| crystal | space group | case | theory | remark | result | measured |
|---|---|---|---|---|---|---|
| YMn2B6 | Immm | - | SevenNet-l3i5 (machine-learned potential) | - | lowest Γ-point phonon frequency excluding acoustic modes (imaginary reported as negative) 141.0 cm^-1 | - |
| Cu2 U1 | Cmcm | - | PBEsol | - | formation energy from the elements 0.30 eV/atom | - |
| T′-La<sub>2</sub>CuO<sub>4</sub> | - | - | N12 | - | calculated band-gap energy 0.00 eV | - |
| Ge1 La1 N2 O2 Sc1 | P3m1 | - | MACE-MPA-0 (machine-learned potential) | doubtful: the cell is unstable against strain in DFT | single-crystal elastic constant C44 9.16 GPa; ν<sub>VRH</sub> 0.402 | - |
| CsCl-type CoGa | - | at 15 GPa | PBEsol | - | volume per atom 10.7 A^3/atom | CoGa (Pm-3m) at ambient pressure: volume 11.92 Å³/atom (diffraction) |
| wurtzite CdTe | P6<sub>3</sub>mc | - | HSE06 | - | calculated band-gap energy 1.60 eV | CdTe (P63mc): band gap 1.47 eV (film, UV-Vis absorption) |
| C1 N1 Nb2 W2 | P3m1 | - | vdW-DF-C09 | - | density of states within about 0.2 eV of the Fermi energy 0.474 states/eV per atom | - |
| Al3HfRh8 | P3m1 | - | r2SCAN | - | volume per atom 15.3 A^3/atom | - |
| Ag1 S8 Sc5 | F-43m | - | PBEsol | without LO-TO splitting | highest Γ-point phonon frequency 377 cm^-1 | - |
| AlSeCl7 | P1 | - | LDA | - | calculated direct band gap 2.644 eV | - |
| Bi1 Ga1 Se2 Te1 | P3m1 | - | rev-vdW-DF2 | without LO-TO splitting | highest Γ-point phonon frequency 193 cm^-1 | - |
| As2 Te1 Zr2 | Immm | - | PET-OMat-S (machine-learned potential) | - | lowest Γ-point phonon frequency excluding acoustic modes (imaginary reported as negative) 46.86 cm^-1 | - |
| Mg3 Rh4 Ti1 | P4/mmm | - | PBEsol | - | density of states within about 0.2 eV of the Fermi energy 0.385 states/eV per atom; modulus of rigidity (Hill average) 74.94 GPa; Young's modulus E in the Hill approximation 192.7 GPa; single-crystal elastic constant C11 260.1 GPa; single-crystal elastic constant C12 95.59 GPa; single-crystal elastic constant C13 106.0 GPa | - |
| Au1 Cs5 O2 Te1 | P4/mmm | - | SCAN+rVV10 | - | energy at which optical absorption first reaches 10 per micrometre 2.627 eV; reflectance (589 nm) 13.41 %; refractive index n (λ = 589 nm) 2.155; k (589 nm) 0.014; refractive index n (λ = 193 nm) 1.439; k (193 nm) 0.990 | - |
| ordered K<sub>3</sub>Zn<sub>0.5</sub>Cd<sub>0.5</sub>H<sub>5</sub> | I-42m | +2% biaxial strain in the (001) plane, other dimensions held | r2SCAN | - | orientationally averaged effective hole mass (harmonic average) 2.289 mₑ; strain energy E<sub>s</sub> 1.215 meV atom⁻¹; avg. in-plane stress (+ = tension) 0.687 GPa | - |
| Nb3Cr2Mo4 | P-3m1 | - | r2SCAN | - | mass per unit volume 9.181 g/cc; average nearest-neighbour interatomic distance 2.669 Å; a-axis lattice constant 4.436 Å; c 8.136 Å; ⟨d⟩ from the Cr site to its 14 NNs 2.891 Å | - |
| Hg1 Se1 Sn1 Te1 | Amm2 | - | LDA | doubtful | Fermi-surface average of v<sub>F</sub> 9.334 10⁵ m/s | - |
| Ag2 Ca1 | P6/mmm | - | PBEsol+D3(BJ) | doubtful: it relaxed to a cell whose proportions differ from the given one's by over 8% | single-crystal elastic constant C13 36.35 GPa; single-crystal elastic constant C33 59.17 GPa; single-crystal elastic constant C44 24.22 GPa; ν<sub>VRH</sub> 0.318; longitudinal wave velocity of the polycrystalline aggregate 3.730 km/s; aggregate shear-wave velocity V<sub>S</sub> 1.926 km/s | - |
| Ru2 Y1 Zn3 | P6/mmm | - | r2SCAN | - | formation energy from the elements -0.24 eV/atom | - |
| Bi1 Sn1 Te3 | R-3 | - | r2SCAN+D3(BJ) | - | volume per atom 35.8 A^3/atom | - |
| Li10 P2 Se12 Si1 | P4<sub>2</sub>mc | +1% uniaxial strain along [100], other dimensions held | r2SCAN | - | calculated band-gap energy 1.85 eV | - |
| Ag2CuAl | P4/mmm | - | r2SCAN | - | lowest Γ-point phonon frequency excluding acoustic modes (imaginary reported as negative) 84.44 cm^-1 | - |
| Cd3Zn5S6Te2 | P3m1 | +1.6% biaxial strain in the (0001) plane, other dimensions held | HSE06 | - | average nearest-neighbour interatomic distance 2.453 Å; shortest Te–neighbor distance in the first coordination shell 2.610 Å; maximum first-shell bond length around tellurium 2.841 Å | - |
| Co2 Ga3 Zr3 | P-62m | +6.75% shear strain between [1-100] and [0001] | vdW-DF-C09 | - | calculated band-gap energy 0.00 eV | - |